At the DFT-r2SCAN level, CuNi2Ru (P-6m2, #187) ((11-20)-plane biaxial strain: +1%) shows a cell length a of 2.589 Å, a c-axis lattice parameter of 8.189 Å, a theoretical density of 9.936 g/cc, a ⟨dNN⟩ of 2.526 Å, a min. Ru–1NN distance of 2.533 Å and a distance from ruthenium to the furthest atom in its first coordination sphere of 2.589 Å.
At the DFT-PBEsol level, Ti2V2Mn (I4/mmm) shows a cell length a of 3.012 Å, a c-axis lattice parameter of 15.00 Å, a theoretical density of 6.164 g/cc, a ⟨dNN⟩ of 2.509 Å and a mean separation ⟨d⟩ between vanadium and its 14 closest neighbors of 2.779 Å.
At the DFT-r2SCAN level, In2AlN3 (I-4m2) (-0.75% biaxial strain in the (001) plane) shows a cell length a of 3.346 Å, a c-axis lattice parameter of 14.59 Å, a theoretical density of 6.072 g/cc, a ⟨dNN⟩ of 2.035 Å, a min. N–1NN distance of 1.929 Å and a distance from nitrogen to the furthest atom in its first coordination sphere of 2.151 Å.
As measured, TiO2 (I41/amd) has a = 3.785, c = 9.514 Å (anatase) and a density of 3.9 g/cm³ (anatase, specific gravity). According to DFT-HSE06, anatase (TiO2) has a cell length a of 3.760 Å, a c-axis lattice parameter of 9.588 Å, a theoretical density of 3.913 g/cc, a ⟨dNN⟩ of 1.926 Å and a mean separation ⟨d⟩ between titanium and its 6 closest neighbors of 1.943 Å.
At the DFT-r2SCAN level, Zn6S3Se2Te (P-4m2, #115) shows a cell length a of 3.971 Å, a c-axis lattice parameter of 16.74 Å, a theoretical density of 4.870 g/cc and a ⟨dNN⟩ of 2.397 Å.
According to DFT-r2SCAN, RuCo2NiSi8 (P4/mmm) (+2% biaxial strain in the (001) plane) has a cell length a of 5.453 Å, a c-axis lattice parameter of 5.373 Å, a theoretical density of 5.222 g/cc, a ⟨dNN⟩ of 2.331 Å, a min. Ni–1NN distance of 2.347 Å and a distance from nickel to the furthest atom in its first coordination sphere of 2.347 Å.
According to DFT-r2SCAN, AgPdO2 (Pmmm, #47) ((001)-plane biaxial strain: -2%) has a cell length a of 2.938 Å, a cell parameter along the b axis of 3.288 Å, a c-axis lattice parameter of 5.531 Å, a theoretical density of 7.656 g/cc, a ⟨dNN⟩ of 2.042 Å and a min. Pd–1NN distance of 2.001 Å.
According to DFT-r2SCAN, Ru7Mo (Cmm2, #35) has a cell length a of 5.440 Å, a cell parameter along the b axis of 8.576 Å, a c-axis lattice parameter of 4.711 Å, a theoretical density of 12.14 g/cc and a ⟨dNN⟩ of 2.647 Å.
At the DFT-r2SCAN level, SrCa3S4 (P4/mmm) shows a cell length a of 4.100 Å, a c-axis lattice parameter of 11.56 Å, a theoretical density of 2.870 g/cc and a ⟨dNN⟩ of 2.845 Å.
According to DFT-r2SCAN, ZrScY2P4 (P2/m, #10) has a cell length a of 6.706 Å, a cell parameter along the b axis of 3.868 Å, a c-axis lattice parameter of 6.727 Å, a theoretical density of 4.416 g/cc, a ⟨dNN⟩ of 2.710 Å and a conventional unit-cell parameter β of 109.3 deg.
According to DFT-r2SCAN, PtRuTiHfSb2 (Cc, #9) (+1.6% [010] uniaxial strain) has a cell length a of 8.788 Å, a cell parameter along the b axis of 8.963 Å, a c-axis lattice parameter of 7.577 Å, a theoretical density of 10.44 g/cc, a ⟨dNN⟩ of 2.657 Å and a min. Ti–1NN distance of 2.623 Å.
According to DFT-r2SCAN, BaSrZn2 (P4/mmm) has a cell length a of 3.985 Å, a c-axis lattice parameter of 7.960 Å, a theoretical density of 4.672 g/cc and a ⟨dNN⟩ of 3.409 Å.
At the DFT-PBEsol level, ZnCaPH (R-3m, #166) shows a cell length a of 3.975 Å, a c-axis lattice parameter of 28.17 Å, a theoretical density of 3.552 g/cc and a ⟨dNN⟩ of 2.112 Å.
In experiments on unstrained AlCuO2 (rhombohedral, R-3m), a = 2.864, c = 16.95 Å and the density is 5.104 g/cm³ (X-ray). At the DFT-r2SCAN level, 3R-AlCuO2 (-0.8% [11-20] uniaxial strain) shows a cell length a of 2.843 Å, a c-axis lattice parameter of 16.96 Å, a theoretical density of 5.167 g/cc, a ⟨dNN⟩ of 1.870 Å, a min. O–1NN distance of 1.861 Å and a distance from oxygen to the furthest atom in its first coordination sphere of 1.908 Å.
According to DFT-PBEsol, InSc2Se (R3m, #160) has a cell length a of 3.599 Å, a c-axis lattice parameter of 23.33 Å, a theoretical density of 5.401 g/cc and a ⟨dNN⟩ of 2.739 Å.
At the DFT-r2SCAN level, MgLaSn (I4/mmm) shows a cell length a of 4.581 Å, a c-axis lattice parameter of 16.57 Å, a theoretical density of 5.384 g/cc and a ⟨dNN⟩ of 3.189 Å.
At the DFT-r2SCAN level, SnAg4Au (C2/m, #12) shows a cell length a of 9.355 Å, a cell parameter along the b axis of 4.316 Å, a c-axis lattice parameter of 5.858 Å, a theoretical density of 11.29 g/cc, a ⟨dNN⟩ of 2.886 Å and a conventional unit-cell parameter β of 111.6 deg.
According to DFT-r2SCAN, NbCuNi6 (Cmmm) (at 2 GPa) has a cell length a of 5.083 Å, a cell parameter along the b axis of 6.983 Å, a c-axis lattice parameter of 5.088 Å, a theoretical density of 9.354 g/cc, a ⟨dNN⟩ of 2.482 Å and a min. Cu–1NN distance of 2.484 Å.
At the DFT-HSE06 level, NaLiSrBr4 (Cm) (at 4 GPa) shows a cell length a of 14.50 Å, a cell parameter along the b axis of 4.209 Å, a c-axis lattice parameter of 6.482 Å, a theoretical density of 3.936 g/cc, a ⟨dNN⟩ of 2.691 Å and a min. Na–1NN distance of 2.719 Å.
As measured, Sn3La (Pm-3m) has a = 4.778 Å (polycrystal, powder X-ray diffraction). At the DFT-r2SCAN level, L12 Sn3La (Pm-3m, #221) shows a cell length a of 4.799 Å, a theoretical density of 7.440 g/cc and a ⟨dNN⟩ of 3.393 Å.
In experiments on YSi (Cmcm), a = 4.26, b = 10.53, c = 3.83 Å (orthorhombic Cmcm, 300 K, powder XRD, on the paper's own axes) and the density is 4.53 g/cm³ (X-ray). According to DFT-r2SCAN, CrB-type YSi (Cmcm) has a cell length a of 4.287 Å, a cell parameter along the b axis of 10.56 Å, a c-axis lattice parameter of 3.838 Å, a theoretical density of 4.471 g/cc, a ⟨dNN⟩ of 2.727 Å and a min. Y–1NN distance of 2.958 Å.
Experiment gives unstrained TaS2 (1T, P-3m1) a = 3.35, c = 5.9 Å. Experiment gives unstrained TaS2 (1s, P-3m1) a density of 7.1 g/cm³ (pycnometry). At the r2SCAN+D3(BJ) level, 1T-TaS2 (P-3m1) (+3.6% uniaxial strain along [11-20]) shows a cell length a of 3.374 Å, a c-axis lattice parameter of 5.888 Å, a theoretical density of 6.867 g/cc, a ⟨dNN⟩ of 2.461 Å, a min. S–1NN distance of 2.461 Å and a distance from sulfur to the furthest atom in its first coordination sphere of 2.479 Å.
At the DFT-HSE06 level, SrMg2H6 (P-31m) (-2.25% biaxial strain in the (11-20) plane) shows a cell length a of 5.074 Å, a c-axis lattice parameter of 5.014 Å, a theoretical density of 2.074 g/cc, a ⟨dNN⟩ of 1.978 Å, a min. Sr–1NN distance of 2.391 Å and a distance from strontium to the furthest atom in its first coordination sphere of 2.404 Å.
At the r2SCAN+D3(BJ) level, TiHf2S2Se4 (P-3m1, #164) shows a cell length a of 3.647 Å, a c-axis lattice parameter of 18.05 Å, a theoretical density of 6.269 g/cc and a ⟨dNN⟩ of 2.589 Å.
According to DFT-r2SCAN, SnHgSr (P63mc, #186) (+1% [0001] uniaxial strain) has a cell length a of 4.918 Å, a c-axis lattice parameter of 8.441 Å, a theoretical density of 7.642 g/cc, a ⟨dNN⟩ of 3.050 Å, a min. Sr–1NN distance of 3.334 Å and a distance from strontium to the furthest atom in its first coordination sphere of 4.220 Å.
According to DFT-r2SCAN, AlV2 (Cmcm, #63) (9 GPa) has a cell length a of 4.188 Å, a cell parameter along the b axis of 9.207 Å, a c-axis lattice parameter of 4.099 Å, a theoretical density of 5.416 g/cc, a ⟨dNN⟩ of 2.519 Å and a min. V–1NN distance of 2.500 Å.
At the DFT-r2SCAN level, Al4NiRhRu2 (Pmm2, #25) (-2% [100] uniaxial strain) shows a cell length a of 2.949 Å, a cell parameter along the b axis of 4.158 Å, a c-axis lattice parameter of 8.340 Å, a theoretical density of 7.660 g/cc, a ⟨dNN⟩ of 2.515 Å and a min. Rh–1NN distance of 2.499 Å.
Experiment gives CsHS (I4/m) a = 8.202, c = 9.024 Å (powder diffraction). According to DFT-r2SCAN, CsHS (I4/m) has a cell length a of 8.290 Å, a c-axis lattice parameter of 9.176 Å, a theoretical density of 3.496 g/cc and a ⟨dNN⟩ of 1.981 Å.
According to r2SCAN+D3(BJ), TiHf4S6Se4 (P3m1, #156) (-0.5% [1-100] uniaxial strain) has a cell length a of 3.628 Å, a c-axis lattice parameter of 29.90 Å, a theoretical density of 6.169 g/cc, a ⟨dNN⟩ of 2.547 Å, a min. Se–1NN distance of 2.592 Å and a distance from selenium to the furthest atom in its first coordination sphere of 2.657 Å.
At the DFT-PBEsol level, Sn4CdTe5 (I4, #79) shows a cell length a of 9.842 Å, a c-axis lattice parameter of 6.236 Å, a theoretical density of 6.737 g/cc and a ⟨dNN⟩ of 3.067 Å.
According to DFT-r2SCAN, SnGe9Si2 (P3m1, #156) has a cell length a of 4.017 Å, a c-axis lattice parameter of 19.95 Å, a theoretical density of 4.934 g/cc and a ⟨dNN⟩ of 2.451 Å.
According to DFT-r2SCAN, Sc4SbTe4 (C2/m, #12) (-2% [001] uniaxial strain) has a cell length a of 13.80 Å, a cell parameter along the b axis of 4.159 Å, a c-axis lattice parameter of 9.985 Å, a theoretical density of 5.400 g/cc, a ⟨dNN⟩ of 2.907 Å and a min. Te–1NN distance of 2.892 Å.